With rev-vdW-DF2, we obtain for BN in Fmm2 a mean atomic volume of 8.9 A^3/atom. In the lab, BN (F-43m) shows a volume of 5.91 Å³/atom (diffraction). Calculations on SnSi3 in Cmcm (-0.75% biaxial strain in the (100) plane) with GGA-PBEsol yield a longest Si–neighbour distance in the first coordination sphere of 2.519 Å and a strain perpendicular to the (100) plane of 0.593 %.